Crystal	Space group	Case	measured	Method	Remark	Result
Hf1 Pt1 S4	P2/m	-	-	PBE	-	calculated smallest direct gap 0.940 eV
TaTi2S4Se2	P-3m1	-	-	LDA	-	density of states within about 0.2 eV of the Fermi level 0.359 states/eV per atom
Al3 Co1 Ni1 Rh1	P4mm	on the lattice of IrRhNiAl3	-	PBEsol	doubtful	Drude plasma energy (along c) 4.315 eV
Nb1 Se2 Sn1 Te2	P2/m	-	-	PBE	doubtful: it includes the strain energy of another functional's geometry	energy of formation -0.37 eV per atom
ordered Mg₀.₇₅Zn₀.₂₅O	Cmmm	-	-	RPBE+D3	-	volume 9.7 Å³ per atom
GeSiS4	P-4m2	-	-	PBE+D3(BJ)	-	volume 21.3 Å³ per atom
Ba2 Co1 Ni1 Se4	P4mm	-	-	PBEsol	-	density of states within about 0.2 eV of the Fermi level 0.600 states/eV per atom; largest spin moment on one atom 0.000 μB
antifluorite K₂Te	-	+1% biaxial strain in the (110) plane	unstrained K2Te (Fm-3m): volume = 46.50 Å³/atom (diffraction)	MACE-MPA-0 (machine-learned potential)	-	volume 46.9 Å³ per atom
BiNiO3	R3c	-	-	PBE	doubtful	net moment 0.17 μB per atom
Cu1 S1	P4₂/mmc	-1.5% uniaxial strain along [110]	unstrained Cu1 S1 (covellite, P63/mmc): density = 4.682 g/cm³ (298 K, X-ray density)	r2SCAN	-	lattice constant a 3.443 Å; lattice constant c 6.018 Å; density 4.452 g/cm³; mean distance to the nearest neighbour 2.286 Å; shortest distance from S to its first shell of neighbours 2.286 Å; longest distance from S to its first shell of neighbours 2.286 Å
Co2 Ge1 Ni1 Si1	P-6m2	+1.5% biaxial strain in the (0001) plane	-	SevenNet-l3i5 (machine-learned potential)	-	volume 12.6 Å³ per atom
ZnMnTe2	Pmmm	-	-	SevenNet-l3i5 (machine-learned potential)	-	volume 23.7 Å³ per atom
h-ScN	-	-	ScN (Fm-3m): bulk modulus = 221 GPa (powder, synchrotron XRD in a diamond anvil cell to 53.9 GPa)	SevenNet-l3i5 (machine-learned potential)	-	bulk modulus 126 GPa
Mn1 S6 Sr2 Ti1	Fm-3m	-	-	LDA	-	calculated band gap 0.00 eV
Fe1 Ni2 Pt1	R-3m	-	-	LDA	-	density of states within about 0.2 eV of the Fermi level 1.049 states/eV per atom; mean Fermi velocity 3.249 10⁵ m/s; spin polarisation near the Fermi level -61.78 %; largest spin moment on one atom 2.619 μB
Mo1 Nb1 Te4	-	2D sheet	-	rev-vdW-DF2	-	energy of formation -0.19 eV per atom
Cd2 S3 Se1 Zn2	R3m	+3% uniaxial strain along [0001], other dimensions held	-	SevenNet-0+D3(BJ) (machine-learned potential)	-	energy relative to the unstrained cell 7.006 meV/atom; uniaxial stress, positive in tension 3.220 GPa
ordered Ge₀.₆₂₅Si₀.₃₇₅	P3m1	+3.6% uniaxial strain along [1-100], other dimensions held	-	PET-MAD-S 1.6 (machine-learned potential)	-	energy relative to the unstrained cell 11.49 meV/atom; uniaxial stress, positive in tension 4.612 GPa
ordered GaP₀.₇₅As₀.₂₅	Amm2	-	-	r²SCAN+D4	-	volume 20.6 Å³ per atom
In1 La1 Pt4	F-43m	-1% biaxial strain in the (001) plane	-	MACE-MPA-0 (machine-learned potential)	-	energy relative to the unstrained cell 2.064 meV/atom; mean in-plane stress, positive in tension -1.741 GPa
ordered Ge₀.₂₅Si₀.₇₅O₂	Cmmm	+3% biaxial strain in the (001) plane, other dimensions held	-	PBEsol	-	hole mass (harmonic mean over directions) 1.354 m_e; mean in-plane stress, positive in tension 13.64 GPa
B5 N8 Sc3	P3m1	-	-	PBE+D3(BJ)	-	volume 10.0 Å³ per atom
ordered Hf₀.₇₅Zr₀.₂₅Se₂	C2/m	-2% biaxial strain in the (100) plane	-	HSE06	-	calculated band gap 0.76 eV
Cu2ZnSnO4	P-3m1	-	-	LDA	-	density of states within about 0.2 eV of the Fermi level 0.556 states/eV per atom